First-principles data

- Cu2O (Pn-3m), neutral Cu vacancy, 24-atom cell: GGA-PBEsol average outward relaxation of the first-neighbor shell around the defect -0.204 Å, maximum atomic displacement in the host lattice 0.204 Å
- CdO (Fm-3m), (001) surface, 11.6 Å film: revPBE+D3(BJ) (remark: doubtful) workfunction 4.57 eV
- SiGe3C4 (P-43m): WC (remark: doubtful: it includes the strain energy of another functional's geometry) mixing enthalpy with respect to F-43m SiC and F-43m GeC 6.389 meV per atom
- PaBr4 (I41/amd): SevenNet-l3i5 (machine-learned potential) volume 32.8 Å^3/atom; vs experimental value: volume = 30.98 Å³/atom (diffraction)